Computed values

Calculations on VMoSb4 in Cm with r²SCAN yield a volume of 21.2 Å³/atom.

With PBEsol, we obtain for AlTeS in Cmcm (at 4.5 GPa) a lowest optical phonon at the zone centre (negative if imaginary) of -145.2 cm⁻¹.

With PBEsol+DMFT, we obtain for TiPd2 in I4/mmm, #139 (uniaxial strain ∥ [100]: +2%) a largest lasting moment of a d shell in the paramagnet of 0.140 μB, a largest instantaneous moment of a d shell of 1.589 μB and a mass enhancement of the quasiparticles of 1.144.

Calculations on Mg4ClF7 in Pm with HSE06 yield a formation energy of -3.37 eV/atom.

Calculations on CaZnSi2 in R-3m, #166 (keeping the CaZnGa2 lattice) with r²SCAN yield a density of states within about 0.2 eV of the Fermi level of 0.385 states/eV per atom, a mean Fermi velocity of 6.770 10⁵ m/s, a Drude plasma energy (mean over directions) of 6.156 eV, a Drude plasma energy (in the basal plane) of 7.190 eV, a Drude plasma energy (along c) of 3.208 eV and a resistivity times mean free path, ρλ (mean over directions) of 12.26 10⁻¹⁶ Ω m².

Calculations on Li5CuO4 in C2/m (-1% biaxial strain in the (100) plane) with HSE06 yield a calculated band gap of 2.78 eV.

Calculations on L12 TiCo3 (-1.2% (111) biaxial strain) with PBEsol yield a volume of 10.9 Å³/atom. Experimentally, unstrained TiCo3 (Pm-3m) has a volume of 11.38 Å³/atom (diffraction).

Calculations on MgLaAgP2 in P3m1, #156 (keeping the MgLaAuP2 lattice) with LDA yield a lowest optical phonon at the zone centre (negative if imaginary) of 97.28 cm⁻¹.

Calculations on BaB2SiO6 in R-3 with PET-MAD-S 1.6 (machine-learned potential) yield a shear modulus (Hill average) of 56.09 GPa, a Young's modulus (Hill average) of 146.7 GPa, an elastic constant C11 of 323.2 GPa, an elastic constant C12 of 73.01 GPa, an elastic constant C13 of 92.99 GPa and an elastic constant C33 of 116.9 GPa.

With LDA, we obtain for FeAuNi in I4mm a density of states within about 0.2 eV of the Fermi level of 0.983 states/eV per atom, a mean Fermi velocity of 3.037 10⁵ m/s, a spin polarisation near the Fermi level of -66.75 % and a largest spin moment on one atom of 2.672 μB.

With PET-OMat-S (machine-learned potential), we obtain for SrPtAl2 in R-3m, #166 a lowest optical phonon at the zone centre (negative if imaginary) of 58.92 cm⁻¹.

Calculations on ordered In0.75Ga0.25P0.5Sb0.5 in C2, #5 (+1% (100) biaxial strain) with r²SCAN yield a lattice constant a of 13.46 Å, a lattice constant b of 6.194 Å, a lattice constant c of 6.182 Å, a density of 5.194 g/cm³, a mean distance to the nearest neighbour of 2.536 Å and a shortest distance from Ga to its first shell of neighbours of 2.399 Å.

With HSE06, we obtain for CaFeS2O8 in C2/m, #12 a formation energy of -1.92 eV/atom.

Calculations on ordered GeSe0.5S0.5 in Pmc2_1, #26 with r²SCAN+rVV10 yield a highest zone-centre vibration of the computed cell of 311.8 cm⁻¹ and an energy of mixing from GeSe and GeS in the Pnma structure of 6.313 meV/atom.

Calculations on ordered Ba1.5Sr0.5H3Br in Cm, #8 with r²SCAN yield a static dielectric constant of 11.1.

Calculations on ordered TiMo0.5W0.5STe3 in Cm, #8 with r²SCAN+rVV10 yield a density of 6.761 g/cm³, a mean distance to the nearest neighbour of 2.635 Å, a lattice constant a of 27.93 Å, a lattice constant b of 3.543 Å, a lattice constant c of 6.133 Å and a β of the conventional cell of 102.7 °.

With LDA, we obtain for ordered Cs0.25K0.75H in I4/mmm, #139 a formation energy of -0.28 eV/atom.

With HSE06, we obtain for KRbIn2As2O in Cm, #8 ([010], [100] shear strain component = +1.5%) (remark: without LO-TO splitting) a highest zone-center phonon of 591 cm-1.

With r²SCAN, we obtain for AcOH in R-3m, #166 a volume of 17.7 Å³/atom.

With optB88-vdW, we obtain for ordered HfSb0.75As0.25Bi in I4mm, #107 a formation energy of -0.09 eV/atom.

With r²SCAN, we obtain for BaZnNiGa in R3m a volume of 22.9 Å³/atom.

With SevenNet-l3i5 (machine-learned potential), we obtain for MgHfNiPd in Cmm2, #35 a transverse speed of sound in a polycrystal of 1.795 km/s and an elastic Debye temperature of 233.1 K.

Calculations on WC-type RuB with r²SCAN yield an elastic Debye temperature of 699.6 K.

With r²SCAN+D3(BJ), we obtain for Na2LaYSe4 in P2/m, #10 (remark: doubtful: it includes the strain energy of another functional's geometry) a formation energy of -2.02 eV/atom.